InAl2B2N5 (Imm2, orthorhombic), -3% uniaxial strain along [001] | r2SCAN | volume 9 Å³/atom
InLiSn (F-43m, cubic) | r2SCAN | volume 23 Å³/atom [lab value: volume 24.80 Å³/atom (diffraction)]
Ga4AlSb5 (Imm2, orthorhombic) | PET-OMat-S (machine-learned potential) | formation energy -0.1 eV/atom
CuSiAsSe (R3m) | r2SCAN-L | density of states within about 0.2 eV of the Fermi level 0.081 states/eV per atom
KTe (Pbam, orthorhombic), on the lattice of RbTe | HISS+SOC | computed band gap 1.7 eV
GaAlBP3 (Imm2), on the lattice of GaAlBAs3 | HSE06 | computed smallest direct gap 1.785 eV
Ga5PN2Sb2 (R3m, rhombohedral) | r2SCAN+D4 | density of states within about 0.2 eV of the Fermi level 0.197 states/eV per atom
RbTlSiSe3 (P1, triclinic) | MACE-MPA-0 (machine-learned potential) (remark: doubtful) | energy of mixing from Tl2SiSe3 and Rb2SiSe3 in the P-1 structure -7.077 meV/atom
Y2Zn6Ga (P-3m1, trigonal) | PET-MAD-S 1.6 (machine-learned potential) | formation energy -0.4 eV/atom
CdSe (R3m, rhombohedral), on the lattice of CdS | r2SCAN | computed band gap 1.4 eV [lab value: unstrained CdSe (P63mc): band gap 1.8 eV (295 K)]
Sn8PbGe (P4/m) | PBEsol (remark: doubtful) | density of states within about 0.4 eV of the Fermi level 0.445 states/eV per atom
Mg2ZnO3 (C2/c, monoclinic) | r2SCAN | lowest optical phonon at the zone centre (negative if imaginary) 160.3 cm⁻¹ | mean lattice thermal conductivity at 300 K 13.55 W/(m K) | mean lattice thermal conductivity at 300 K with a single isotope of each element 13.80 W/(m K)
IrRhCdAl (F-43m, cubic) | r2SCAN | density 12.12 g/cm³ | mean distance to the nearest neighbour 2.684 Å | lattice constant a 6.198 Å | mean distance from the Al site to its 8 nearest neighbours 2.684 Å
Sc5C3N (P63mc) | GW (G0W0 from HSE06) | computed band gap 0.6 eV
AgGaTeS (I212121) | AM05 (remark: doubtful: it includes the strain energy of another functional's geometry) | energy of mixing from AgGaS2 and AgGaTe2 in the I-42d structure 40.98 meV/atom
RhRuAl2 (Fm-3m, cubic) | BEEF-vdW | volume 14 Å³/atom
LiNb3O8 (C2/c, monoclinic) | HISS | computed smallest direct gap 5.355 eV | hole mass (harmonic mean over directions) 1.858 m_e [lab value: LiNb3O8 (P21/c): band gap 3.71 eV (powder, diffuse reflectance)]
CdHg3ZnS5 (R3m, rhombohedral), at 1 GPa | r2SCAN50 | computed band gap 3.4 eV
Ca2BaTe3 (P-3m1, trigonal) | LDA (VWN) | electron effective mass 0.37 m_e
Nb2ReZn (P4/mmm, tetragonal) | PET-OMat-S (machine-learned potential) | lowest optical phonon at the zone centre (negative if imaginary) 138.3 cm⁻¹
Zr4In (I4/m, tetragonal) | PBEsol | density of states within about 0.4 eV of the Fermi level 1.132 states/eV per atom | highest zone-centre vibration of the computed cell 199.1 cm⁻¹
CoPt2Sn (P4/mmm, tetragonal) | HSE06 (remark: not the ground state; doubtful: the run may have ended in a false, metastable or unconverged electronic or spin state; without LO-TO splitting) | highest zone-center phonon 190 cm-1
AgCd (P4/mmm, tetragonal) | HSE03+SOC | computed band gap 0.0 eV [lab value: AgCd (Pm-3m): band gap 0 eV (metallic, no gap)]
ZnNiP (I4/mmm, tetragonal) | MVS | density of states within about 0.2 eV of the Fermi level 0.203 states/eV per atom